Computed values

1T-TaS2 (space group P-3m1, trigonal) was studied in rVV10, where its mean atomic volume equals 20.0 Å3/atom. Experiment gives TaS2 (Fmm2) a volume of 35.06 Å³/atom (diffraction).
Within HSE06, Nb8Cr (space group I4/mmm, tetragonal) is found to have a formation enthalpy of 0.15 eV atom⁻¹.
Ag2IrCl6 (space group R-3, rhombohedral) was studied in HSE06+D3(BJ), where its mean atomic volume equals 21.8 Å3/atom.
Within PBEsol, Sr2Pd4As3 (space group I-4m2) (-0.5% biaxial strain in the (001) plane) is found to have a calculated band gap of 0.00 eV.
Zn4Cu3 (space group I4/mmm, tetragonal) was studied in PET-OMat-S (machine-learned potential), where its formation enthalpy equals -0.05 eV atom⁻¹.
TaV5Rh2 (space group P-4m2, tetragonal) (+2% equibiaxial strain in (001), other strain components zero) was studied in PBEsol, where its calculated band gap equals 0.00 eV.
Within r2SCAN, CaZnSiGeN4 (space group I-4) (+1% biaxial strain in the (001) plane) is found to have a mean atomic volume of 11.9 Å3/atom.
C20H14S2 (space group P21/c, monoclinic) (under 1 GPa pressure) was studied in GLLB-SC, where its calculated band gap equals 1.73 eV.
ordered In0.2Al0.8N (space group Imm2, orthorhombic) was studied in LAK, where its calculated minimum direct band gap equals 2.927 eV. When In0.2Al0.8N (alloy, P63mc) is measured, the band gap is 4.24 eV (film, along c, 300 K, spectroscopic ellipsometry).
Hf2SnSe4Te2 (space group C2/m, monoclinic) was studied in rev-vdW-DF2, where its density of states within about 0.2 eV of the Fermi energy equals 0.299 states/eV per atom.
Mg4In3Sn (space group P4/mmm) was studied in TPSS, where its calculated band gap equals 0.00 eV.
Within PET-OMat-S+D3(BJ) (machine-learned potential), Ba3As2P (space group P-62m, hexagonal) is found to have an elastic constant C44 of 23.98 GPa, a ν_H of 0.309, a longitudinal acoustic velocity (polycrystalline average) of 3.467 km s⁻¹, a transverse elastic wave velocity in the polycrystal of 1.822 km s⁻¹ and a Θ_D (elastic) of 186.5 K.
LaFBr2 (space group P63/mmc, hexagonal) was studied in DD-PBE0, where its calculated minimum direct band gap equals 6.012 eV.
FeSi-type MnSi was studied in revTPSS, where its mean atomic volume equals 11.1 Å3/atom. Experiment gives MnSi (P213) a volume of 11.82 Å³/atom (diffraction).
HfZrMoS6 (space group P-31c, trigonal) was studied in PBEsol+DMFT, where its largest screened d-shell local moment in the paramagnetic phase equals 1.440 μB and its largest equal-time local magnetic moment of any d shell equals 2.180 μB.
Na2Se (space group P63/mmc, hexagonal) was studied in PBEsol, where its D_calc equals 3.075 g/cm3, its average nearest-neighbor distance ⟨d_NN⟩ equals 2.946 Å, its lattice parameter along the a axis equals 4.839 Å, its unit cell dimension c equals 6.655 Å and its first-shell ⟨d⟩ at the Na site equals 3.099 Å. In experiments on Na2Se (CaF2 type, Fm-3m), the density is 2.58 g/cm³.
Within r2SCAN, CuAgAl2Te4 (space group P1) is found to have a calculated minimum direct band gap of 0.383 eV.
Within PET-OMAD-S (machine-learned potential), SrLi2SiTe4 (space group P-421m, tetragonal) is found to have a frequency of the highest optical mode at Γ in the computed cell of 391.3 cm^-1 and a configurational energy (I-42m ordering taken as zero) of 259.6 meV/atom.
FePt4Pd3 (space group I4/mmm) was studied in LDA, where its net magnetization equals 0.00 μB/atom.
Ge6SSe2Te3 (space group C2/m) was studied in HSE06@PBE, where its calculated minimum direct band gap equals 0.549 eV.
Within r2SCAN, MnCo4Te6 (space group R-3, rhombohedral) ((0001) biaxial strain, ε = -2%) (remark: not the ground state; doubtful) is found to have an elastic strain energy of 4.076 meV/atom and a mean biaxial stress (tension positive) of -1.883 GPa.
Within r2SCAN, Mg3Pd4In2 (space group P-3m1, trigonal) is found to have a mean atomic volume of 17.0 Å3/atom.
Within r²SCAN+D3(BJ), Ga5Al3Se7S (space group P3m1) is found to have a lattice parameter along the a axis of 3.727 Å, a unit cell dimension c of 32.19 Å, a D_calc of 4.351 g/cm3, an average nearest-neighbor distance ⟨d_NN⟩ of 2.434 Å, a minimum distance from Ga to its nearest neighbors of 2.374 Å and a first-shell Ga bond distance (max.) of 2.481 Å.
Within HSE06, SrCa2In2As4 (space group P-1, triclinic) (ordered, space group P-1) is found to have a calculated band gap of 0.89 eV.